DFT results

## PtSi2Zr (Pmc21), [010] axis strained uniaxially by -1%
DFT-PBE results
density of states within about 0.2 eV of the Fermi level: 0.500 states/eV per atom

## BaF4Sr (P4/nmm)
DFT-PBEsol results
static dielectric constant: 7.9

## CsF6Pb2Tl (R3)
DFT-PBE results
lattice constant a: 6.897 Å
lattice constant c: 16.41 Å
density: 6.380 g/cm³
mean distance to the nearest neighbour: 2.508 Å

## CdMnTe2 (I-42d)
DFT-PBEsol results
remark: not the ground state; doubtful: the gap is so narrow that the bands may be crossed or inverted
calculated band gap: 0.13 eV
experiment: CdMnTe2 (alloy, F-43m): band gap = 2.2 eV (293 K, optical absorption edge)

## CuLuS2 (P3m1)
DFT-PBEsol results
calculated band gap: 1.20 eV

## half-Heusler GePtTi
DFT-PBE results
calculated band gap: 0.87 eV

## HfIn4O14Si2Zr (Cm)
SevenNet-l3i5 (machine-learned potential) results
lowest optical phonon at the zone centre (negative if imaginary): 55.35 cm⁻¹

## Ga2In3P5 (I-4m2), [100] axis strained uniaxially by -2.4%
DFT (LDA) results
electron effective mass: 0.08 electron masses

## hcp gold (P63/mmc)
DFT-PBE results
density: 17.92 g/cm³
mean distance to the nearest neighbour: 2.928 Å
lattice constant a: 2.928 Å
lattice constant c: 4.916 Å
shortest distance from Au to another atom: 2.928 Å
experiment: a = 2.9, c = 4.88 Å (diffraction); Au (ccp, Fm-3m): density = 19.32 g/cm³ (293 K)

## CaO9Sr2Ti3 (Cmmm), [010] axis strained uniaxially by -1%
MACE-MPA-0 (machine-learned potential) results
volume: 12.0 Å³ per atom

## rutile-type vanadium(II) fluoride
MACE-MPA-0 (machine-learned potential) results
lowest optical phonon at the zone centre (negative if imaginary): 67.53 cm⁻¹

## In5P2Sb3 (Imm2), [010] axis strained uniaxially by +2%
DFT-r2SCAN results
energy relative to the unstrained cell: 2.665 meV/atom
uniaxial stress, positive in tension: 1.356 GPa

## Br2ClCsPb (P4/mmm)
WC results
bulk modulus: 24 GPa

## AgAuHg2 (Pmm2), ε_biax = -0.75% in the (001) plane
DFT-PBEsol results
volume: 18.7 Å³ per atom

## PZT 50/50 (I4mm), pressurized to 5 GPa
MACE-MPA-0 (machine-learned potential) results
volume: 13.5 Å³ per atom

## AsIn2P (P3m1)
PET-OMAD-S (machine-learned potential) results
volume: 26.8 Å³ per atom

## α-GeTe (R3m)
SevenNet-0 (machine-learned potential) results
volume: 28.4 Å³ per atom
experiment: GeTe (Fm-3m): volume = 26.81 Å³/atom (diffraction)

## CRuS (Pmn21), ε_biax = -3.6% in the (100) plane
DFT-r2SCAN results
density of states within about 0.2 eV of the Fermi level: 0.301 states/eV per atom

## GeSi (R3m), ε_biax = +0.5% in the (11-20) plane
GFN1-xTB (tight binding) results
remark: doubtful: the gap is so narrow that the bands may be inverted
electron effective mass: 0.31 electron masses

## AuNaO8Re2 (I-4), pressurized to 4.5 GPa
BLYP results
remark: doubtful
hole mass (harmonic mean over directions): 3.958 m_e

## Cu2La (P6/mmm), pressurized to 3 GPa
LDA+SOC results
density of states within about 0.2 eV of the Fermi level: 0.602 states/eV per atom
mean Fermi velocity: 5.347 10⁵ m/s

## Sn2S3Se, sheet, +1.5% uniaxial strain along a shortest lattice vector
DFT-PBEsol results
energy relative to the unstrained cell: 1.709 meV/atom
uniaxial stress, positive in tension: 0.948 N/m

## MoSe2Te6W3 (Pm)
PBE+D3(BJ) results
calculated band gap: 0.00 eV

## CdHgSe2 (P-4m2)
Stillinger-Weber (force field) results
shear modulus (Hill average): 24.59 GPa
Young's modulus (Hill average): 63.81 GPa
energy relative to the P3m1 structure: -0.05 meV/atom
Poisson's ratio (Hill average): 0.298
longitudinal speed of sound in a polycrystal: 3.491 km/s
transverse speed of sound in a polycrystal: 1.874 km/s

## CuAu-I ordered As2GaIn (P-4m2), (001)-plane biaxial strain: +1.6%, cell clamped out of plane
CHGNet 0.3.0 (machine-learned potential) results
lowest optical phonon at the zone centre (negative if imaginary): 58.72 cm⁻¹

## scandium aluminate (C2/m)
PET-OMat-S (machine-learned potential) results
volume: 11.5 Å³ per atom
experiment: ScAlO3 (Pnma): volume = 9.30 Å³/atom (283 K, diffraction)

## yttrium niobate (P21/c), (001)-plane biaxial strain: +2.4%, cell clamped out of plane
DFT-PBEsol results
calculated band gap: 2.19 eV
experiment: unstrained YNbO4 (C2/c): optical gap = 4.1 eV (absorbance spectrum)

## Cl2LiNaO8 (Amm2), (100)-plane biaxial strain: +2.4%, cell clamped out of plane
HSE03 results
calculated smallest direct gap: 7.240 eV

## iron selenide (Cmme), ε_biax = +1.2% in the (001) plane
rev-vdW-DF2 results
volume: 18.6 Å³ per atom
experiment: unstrained FeSe (P4/nmm): volume = 19.65 Å³/atom (293 K, diffraction)

## Cl2KPPb2 (P-6m2)
DFT-PBE results
elastic constant C13: 18.89 GPa
elastic constant C33: 61.39 GPa
elastic constant C44: 14.97 GPa

## CrNaSe2 (R-3m), ε_biax = +3% in the (0001) plane
DFT-r2SCAN results
largest spin moment on one atom: 3.233 μB
energy relative to the unstrained cell: 13.74 meV/atom
mean in-plane stress, positive in tension: 3.463 GPa
experiment: unstrained CrNaSe2 (R-3m): ordered moment = 2.3 μB (for Cr, neutron diffraction)

## Al13CdCo2 (Amm2), ε_biax = +1% in the (001) plane
CHGNet 0.3.0 (machine-learned potential) results
remark: doubtful: it relaxed to a cell whose proportions differ from the given one's by over 8%
energy relative to the unstrained cell: 0.702 meV/atom
mean in-plane stress, positive in tension: 0.654 GPa